Calculated properties

compound  symmetry  system  functional  remark  result  expt.
ordered Ge₁.₅Si₁.₅N₄  R3  Sb at the Ge position, 1 out of 6  LDA  -  net spin moment of the cell 0.912 μB; largest spin moment on one atom 0.162 μB  -
ZrTiCSe  R3m  -  RPBE  -  density of states within about 0.4 eV of the Fermi level 0.370 states/eV per atom  -
zinc-blende GaP  F-43m  -  PBEsol+D3  -  bulk modulus 90 GPa  bulk modulus 87.5 GPa (zinc blende, single crystal, single-crystal XRD in diamond anvil cell)
A15 Nb₃Ga  -  -  BLYP  doubtful: it includes the strain energy of another functional's geometry  energy of formation -0.1 eV per atom  -
HfRhSi  P6̄2m  -  LDA  -  density of states within about 0.4 eV of the Fermi level 0.555 states/eV per atom  -
orthorhombic NiGe  -  (0 0 1)-oriented surface, film 5.7 angstroms in thickness  PBEsol  -  surface energy 1.6 J/m²  -
C15 YIr₂  Fd3̄m  -  LDA (VWN)  -  density of states within about 0.4 eV of the Fermi level 0.768 states/eV per atom  -
Ta₂O₅  Cmmm  (1 1 0)-oriented surface, film 3.7 angstroms in thickness  optB88-vdW  -  electron affinity 4.1 eV  Ta2O5 (phase not stated): electron affinity 3.2 eV
TaNbN2  P-3m1  (10-10) surface, 10.0 Å film  WC  -  density of states within about 0.2 eV of the Fermi level 0.406 states/eV per atom  -
ZnCdTiSnO₆  R3  -  MACE-MPA-0 (machine-learned potential)  -  energy of formation -2.0 eV per atom  -
Ta₂W₂Se₇Te  P1  Cl at the Se position (site 6 of 7), 1 out of 14  LDA  doubtful  density of states within about 0.4 eV of the Fermi level 0.403 states/eV per atom  -
Ti₄CN₃  R3̄m  (112̄0)-oriented surface, film 4.5 angstroms in thickness  r2SCAN  -  surface energy 3.3 J/m²  -
TiSiO₄  Cmmm  (1 0 0)-oriented surface, film 6.2 angstroms in thickness  MACE-MPA-0 (machine-learned potential)  -  surface energy 0.4 J/m²  -
AlCl₃  C2/m  neutral Li interstitial, +2.4% biaxial strain in the (001) plane, 32-atom supercell  PBE+D3(BJ)  -  largest shift of a host atom 0.071 Å  -
CaH2O2  P-3m1  sheet, 1 layer  PBE0@PBE  -  calculated smallest direct gap 6.083 eV  -
PdCu₅  C2/m  (1 0 0)-oriented surface, film 19.0 angstroms in thickness  PBEsol  -  density of states within about 0.2 eV of the Fermi level 0.361 states/eV per atom  -
Li₂PtGa  F4̄3m  (1 1 0)-oriented surface, film 4.2 angstroms in thickness  PBEsol  -  mean distance to the nearest neighbour 2.541 Å; distance between the film's outermost nuclei 3.063 Å; shortest distance between two atoms 2.471 Å  -
AuIn₂  Fm3̄m  (1 1 1)-oriented surface, film 15.1 angstroms in thickness  PBE+D3(BJ)  -  density of states within about 0.2 eV of the Fermi level 0.406 states/eV per atom  -
ordered Hf₀.₅Zr₀.₅N  C2/m  (0 1 0)-oriented surface, film 6.5 angstroms in thickness  PBE  -  surface energy 2.7 J/m²  -
PtHg₄  Im3̄m  Pd at the Pt position, 1 out of 5  PBE  -  density of states within about 0.4 eV of the Fermi level 0.106 states/eV per atom  -
HfVO₄  Cmmm  (1 0 0)-oriented surface, film 6.5 angstroms in thickness  PBEsol  -  mean distance to the nearest neighbour 1.872 Å; distance between the film's outermost nuclei 6.311 Å; shortest distance between two atoms 1.714 Å  -
LaCu₂Ge₂  I4/mmm  Al at the Ge position, 1 out of 10  PET-MAD-S 1.6 (machine-learned potential)  -  substitution energy 0.4 eV  -
ordered W₀.₂₅Mo₀.₇₅Te₂  Pmm2  -  rVV10  -  lattice constant a 3.599 Å; lattice constant b 14.23 Å; lattice constant c 6.234 Å  -
rock-salt ZrN  Fm-3m  (110) surface, 8.0 Å film  PBEsol  -  surface energy 2.9 J/m²  -
LiPdGa2  Fm-3m  neutral Pd vacancy, 32-atom cell, from the pure elements  r2SCAN  -  defect formation energy 2.4 eV  -
AuIn₂Sn₂  C2/m  (0 0 1)-oriented surface, film 6.4 angstroms in thickness  PET-OMAD-S (machine-learned potential)  -  surface energy 0.4 J/m²  -
ZrSiO₄  I4₁/amd  (1 1 0)-oriented surface, film 7.0 angstroms in thickness  HSE06@PBE  -  ionization potential 9.0 eV  -
MgO  -  (110) film, about 8 Å thick, with Cd for the outermost Mg  r2SCAN  -  electron affinity 4.1 eV  -
AgO  P42/mmc  neutral O vacancy, 32-atom cell, O-rich  PBE+D4  doubtful: it includes the strain energy of another functional's geometry  defect formation energy 0.6 eV  -
InAlSe3  R3c  -  r2SCAN  -  calculated widest gap near the Fermi level 0.537 eV; calculated gap between filled and empty levels 0.537 eV  -
MgHgZnTe3  P3m1  (11-20) surface, 9.0 Å film  PBEsol  -  mean distance to the nearest neighbour 2.683 Å; distance between the film's outermost nuclei 7.553 Å; shortest distance between two atoms 2.580 Å  -
ZrTi₂N₃  I4/mmm  (1 1 0)-oriented surface, film 8.7 angstroms in thickness  r2SCAN  doubtful: it includes the strain energy of another functional's geometry  surface energy 1.4 J/m²  -